As measured, CaF2 (Fm-3m) has a shear modulus of 42.72 GPa (fluorite, 295.5 K, Hill average of single-crystal constants, pulse ultrasonic), a Young's modulus of 98.6 GPa (polycrystal, hot-pressed), a Poisson's ratio of 0.28 (fluorite), a C11 of 164.2 GPa (298 K, adiabatic) and a C12 of 44.8 GPa (single crystal). alpha-CaF$_{2}$ was studied in RPBE, where its G$_{iso}$ equals 32.6 GPa, its polycrystalline elastic modulus E equals 84.1 GPa, its ν$_{iso}$ equals 0.289, its C$_{11}$ equals 139 GPa, its C$_{12}$ equals 29.9 GPa and its C$_{13}$ equals 29.9 GPa. Experiment gives SY (Fm-3m) a shear modulus of 48.9 GPa (from the elastic constants, on a single crystal), a Young's modulus of 125.5 GPa (single crystal, isotropic average of ultrasonic single-crystal elastic constants), a Poisson's ratio of 0.284 (NaCl type, polycrystal), a C11 of 250 GPa and a C12 of 20 GPa. Within revPBE+D3, NaCl-type SY is found to have a G$_{iso}$ of 48.3 GPa, a polycrystalline elastic modulus E of 126 GPa, a ν$_{iso}$ of 0.298, a C$_{11}$ of 272 GPa, a C$_{12}$ of 19.8 GPa and a C$_{13}$ of 19.8 GPa.